When MnSe (Fm-3m) is measured, the formation enthalpy is -160 kJ/mol (powder, vapour decomposition). Within AM05, MnSe in F-43m (spins ferromagnetic) (remark: doubtful: it includes the strain energy of another functional's geometry) is found to have an E<sub>form</sub> of -0.06 eV per atom.
Within PET-OMat-S (machine-learned potential), GaAlBi2 in P3m1 is found to have an E<sub>form</sub> of 0.08 eV per atom.
BaPbTi<sub>2</sub>O<sub>6</sub> in P4/mmm was studied in SCAN (remark: doubtful: it includes the strain energy of another functional's geometry), where its E<sub>form</sub> equals -3.00 eV per atom.
Within r2SCAN+rVV10, MgSnSe<sub>2</sub> in P4/mmm is found to have an E<sub>form</sub> of -0.87 eV per atom.
SnSiGe2 in P-4m2 was studied in DFT-LDA (remark: doubtful: it includes the strain energy of another functional's geometry), where its E<sub>form</sub> equals 0.07 eV per atom.
InGaNAs in P3m1 was studied in DFT (PBEsol), where its E<sub>form</sub> equals 0.00 eV per atom.
Within MACE-MPA-0+D3(BJ) (machine-learned potential), In<sub>6</sub>P<sub>3</sub>As<sub>2</sub>Sb in P1 is found to have an E<sub>form</sub> of -0.15 eV per atom.
Co3PtGeSi3 in R3 was studied in r2SCAN meta-GGA (remark: doubtful: it includes the strain energy of another functional's geometry), where its E<sub>form</sub> equals -0.30 eV per atom.
Within SevenNet-l3i5 (machine-learned potential), MgCdZnSe<sub>3</sub> in P3m1 is found to have an E<sub>form</sub> of -0.85 eV per atom.
As measured, SiC (F-43m) has a formation enthalpy of -73.1 kJ/mol (give or take 0.033, at 298 K). 24R-SiC in R3m was studied in rev-vdW-DF2, where its E<sub>form</sub> equals -0.26 eV per atom.
Within DFT (PBEsol), SrCoCO<sub>2</sub> in P4/mmm is found to have an E<sub>form</sub> of -0.70 eV per atom.
Within SevenNet-l3i5 (machine-learned potential), PtCoNi<sub>6</sub> in P4/mmm is found to have an E<sub>form</sub> of -0.02 eV per atom.
Pb<sub>4</sub>Sn<sub>3</sub>Se<sub>7</sub> in R3m was studied in DFT (PBEsol) (remark: doubtful: it includes the strain energy of another functional's geometry), where its E<sub>form</sub> equals -0.50 eV per atom.
Within DFT (PBEsol), HfSiC<sub>2</sub> in R3m (remark: doubtful: it includes the strain energy of another functional's geometry) is found to have an E<sub>form</sub> of 0.01 eV per atom.
Within LAK, LaNbO<sub>4</sub> in Pmn2<sub>1</sub> (remark: doubtful: it includes the strain energy of another functional's geometry) is found to have an E<sub>form</sub> of -3.16 eV per atom.
Fe<sub>7</sub>Co in Im-3m was studied in DFT-LDA, where its E<sub>form</sub> equals 0.01 eV per atom.
Within DFT (PBE), Pb<sub>2</sub>SnTiO<sub>6</sub> in I4mm is found to have an E<sub>form</sub> of -1.83 eV per atom.
Within DFT (PBEsol), Au<sub>2</sub>AgSn in Amm2 is found to have an E<sub>form</sub> of -0.08 eV per atom.
Within DFT (PBEsol), ordered Hf<sub>0.8</sub>Ti<sub>0.2</sub>O<sub>2</sub> in C2/m is found to have an E<sub>form</sub> of -3.46 eV per atom.
Experiment gives TaN (hexagonal) a formation enthalpy of -251 kJ/mol (298 K). TaN in P6<sub>3</sub>/mmc was studied in r2SCAN+rVV10 (remark: doubtful: it includes the strain energy of another functional's geometry), where its E<sub>form</sub> equals -1.15 eV per atom.
ordered In<sub>0.25</sub>Ga<sub>0.75</sub>Te in P3m1 was studied in r2SCAN+D3(BJ) (remark: doubtful: it includes the strain energy of another functional's geometry), where its E<sub>form</sub> equals -0.40 eV per atom.
InB5N3P3 in Amm2 was studied in r2SCAN+rVV10, where its E<sub>form</sub> equals 0.05 eV per atom.
NiHgAsBr in P3m1 was studied in DFT (PBEsol), where its E<sub>form</sub> equals -0.16 eV per atom.
Heusler LiAg<sub>2</sub>Sn was studied in MACE-MPA-0 (machine-learned potential), where its E<sub>form</sub> equals -0.23 eV per atom.